compound; space group; theory; remark; result; experiment
CsTl3Cl4; Cmmm; DFT-HSE06; -; "computed least direct gap 3.65 eV; computed band gap with spin-orbit coupling 3.33 eV; computed least direct gap with spin-orbit coupling 3.33 eV"; -
B₄Pd₁₂Y; No. 204; DFT-r2SCAN; -; "permittivity at 633 nm (ε1) -5.0; permittivity at 633 nm (ε2) 22"; -
La2Cr2Ge2N; C2/m; DFT-r2SCAN; -; "mean Bader basin volume (La) 21.7 Å³; mean Bader basin volume (Cr) 13.9 Å³; mean Bader basin volume (Ge) 24.9 Å³; mean Bader basin volume (N) 14.0 Å³"; -
Hf6Zn7; R-3m; DFT-r2SCAN; -; "log moment slope with log volume 0.68; hydrostatic bulk modulus 118 GPa"; -
YZn; No. 62; DFT-r2SCAN; metallic, and in good metals electrons carry most of the heat; "bulk over shear modulus 1.94; longitudinal sound speed 4.40 km/s; transverse sound speed 2.44 km/s; mean sound speed 2.71 km/s; Debye temperature 283 K; minimum lattice thermal conductivity 0.63 W/(m K)"; YZn (Pm-3m): Debye temperature 306.8 K (single crystal, from elastic constants, single-crystal elastic constants)
C14H12Cl3N5Os; C2/c; r2SCAN+rVV10 shifted to the HSE06 gap; -; "onset of direct absorption at 1 per μm 2.84 eV; computed onset above band gap 0.06 eV; onset of direct absorption at 10 per μm 3.05 eV; direct absorption at 589 nm 0.00 per μm; efficiency of an ideal solar cell 0.5 μm thick by direct absorption 6.1 %"; -
calcium pyroborate (Ca₂B₂O₅); No. 19; DFT-r2SCAN; -; "mean Bader charge (Ca) 1.63 e; mean Bader charge (B) 2.41 e; mean Bader charge (O) -1.62 e"; -
AsCuF₅; No. 15; r2SCAN+U+rVV10; -; "quadrupole coupling size (As) 195 MHz; highest NQR line (As) 97.9 MHz"; -
TaNb4Se2S2; C2/m; DFT-r2SCAN; -; "reflectance (450 nm) 48 %; reflectance (550 nm) 51 %; reflectance (633 nm) 52 %; reflectance (650 nm) 52 %"; -
copper(II) tantalate (CuTa₂O₆); No. 71; DFT-r2SCAN; -; "computed least direct gap 1.48 eV; computed band gap with spin-orbit coupling 1.28 eV"; CuTa2O6 (phase not stated): band gap 2.4 eV
PdRu₂Sc₄Sn; No. 166; DFT-r2SCAN; -; "quadrupole coupling size (Pd) 25.6 MHz; highest NQR line (Pd) 7.69 MHz; field gradient Vzz (Sn) 0.12 ×10²¹ V/m²; field gradient's asymmetry (Sn) 0.00"; -
Al₂Sc₃Zn₉; No. 71; DFT-r2SCAN; -; "plasma frequency 4.18 eV; rms Fermi velocity 5.50 ×10⁵ m/s; resistivity times mean free path 16.4 ×10⁻¹⁶ Ω m²; lowest plasma frequency 3.76 eV; highest plasma frequency 4.78 eV; resistivity times mean free path along best axis 13.0 ×10⁻¹⁶ Ω m²"; -
Cl₂I₃In₄; No. 12; r2SCAN+rVV10; -; volume 33.7 Å³/atom; -
C₈H₈Cl₄N₄Zn; No. 63; r2SCAN+rVV10; -; "electrons per atom (filled shells, Zn 3d) 10; band centre from the valence band top (filled shells, Zn 3d) -4.87 eV; electrons per atom (filled shells, C 2p) 2.5; band centre from the valence band top (filled shells, C 2p) -5.35 eV; electrons per atom (filled shells, N 2p) 3.5; band centre from the valence band top (filled shells, N 2p) -6.58 eV"; -
AlGa₄LiTe₈; No. 111; r2SCAN+rVV10; -; "electrons per atom (filled shells, Ga 4s) 1.2; band centre from the valence band top (filled shells, Ga 4s) -7.15 eV; electrons per atom (filled shells, Ga 4p) 1.9; electrons per atom (filled shells, Al 3p) 1.8; electrons per atom (filled shells, Te 5s) 1.7; band centre from the valence band top (filled shells, Te 5s) -11.09 eV"; -
B₂BaCo₂; No. 139; DFT-r2SCAN; -; "states at the Fermi level per eV per atom of its element (Ba 5d) 0.37; states at the Fermi level per eV per atom of its element (Co 3d) 0.44; states at the Fermi level per eV per atom of its element (B 2p) 0.16"; -
CaN₆Y₃Zr₂; No. 12; DFT-r2SCAN; metallic, and in good metals electrons carry most of the heat; "bulk over shear modulus 1.34; longitudinal sound speed 7.93 km/s; transverse sound speed 4.85 km/s; mean sound speed 5.35 km/s; Debye temperature 667 K; minimum lattice thermal conductivity 1.7 W/(m K)"; -
Y3Mg3Pt2Ga; P-62m; DFT-r2SCAN; -; bulk modulus 76 GPa; -
AgAlGa₂Sr; No. 119; DFT-r2SCAN; -; "plasma frequency 5.31 eV; rms Fermi velocity 8.51 ×10⁵ m/s; resistivity times mean free path 15.1 ×10⁻¹⁶ Ω m²; lowest plasma frequency 5.12 eV; highest plasma frequency 5.67 eV; resistivity times mean free path along best axis 13.5 ×10⁻¹⁶ Ω m²"; -
Y3CSb; Cmcm; DFT-r2SCAN; -; "nearest neighbours (Y–C) 2.50 Å; nearest neighbours (Y–Sb) 3.14 Å"; -
PdRu₅Zr₆; No. 71; DFT-r2SCAN; -; "states at the Fermi level per eV per atom of its element (Zr 4d) 0.64; states at the Fermi level per eV per atom of its element (Ru 4d) 0.45; states at the Fermi level per eV per atom of its element (Pd 4d) 0.78"; -
AgMnO₈Se₂; No. 2; DFT-r2SCAN; -; "energy above hull 94 meV/atom; cohesive energy 3.69 eV/atom; density 4.85 g/cm³"; -
Ag₂Cl₆LiZn; No. 1; DFT-r2SCAN; -; energy of formation -1.09 eV/atom; -
La5Pb3C; P63/mcm; DFT-r2SCAN; -; net spin moment (with spin-orbit coupling) 0.84 μB per formula unit; -
C₃Ge₃Hf₂V₄; No. 15; DFT-r2SCAN; -; "electrons per atom (filled shells, Hf 5d) 3.1; electrons per atom (filled shells, V 3d) 3.9; band centre from the Fermi level (filled shells, V 3d) -2.60 eV; electrons per atom (filled shells, Ge 4s) 1.4; band centre from the Fermi level (filled shells, Ge 4s) -9.13 eV; electrons per atom (filled shells, Ge 4p) 2.9"; -
MnAl2SeS3; P1; DFT-r2SCAN; -; "electrons per atom (filled shells, Mn 3d) 5.3; band centre from the valence band top (filled shells, Mn 3d) -2.31 eV; electrons per atom (filled shells, Al 3p) 1.6; electrons per atom (filled shells, Se 4p) 4.7; band centre from the valence band top (filled shells, Se 4p) -2.04 eV; electrons per atom (filled shells, S 3p) 4.8"; -
Ac₂CaO₆V; No. 14; r2SCAN+U; -; sizes of spin moments (with spin-orbit coupling, V) 0.78 μB; -
K₂PbS₄Th; No. 10; r2SCAN+rVV10; -; mean electron mass 1.00 m_e; -
PdSeTe; No. 31; DFT-r2SCAN; -; "nearest neighbours (Te–Se) 2.63 Å; nearest neighbours (Pd–Se) 2.64 Å"; -
tungsten diselenide (WSe₂); No. 187; r2SCAN+SOC; -; "valence spin splitting 490 meV; conduction spin splitting 190 meV"; -
In₃S₆Sb; No. 11; r2SCAN+rVV10; -; "mean Bader basin volume (In) 16.2 Å³; mean Bader basin volume (Sb) 20.3 Å³; mean Bader basin volume (S) 26.8 Å³"; -
LiMnS₂; No. 58; DFT-HSE06; -; computed least direct gap 1.92 eV; -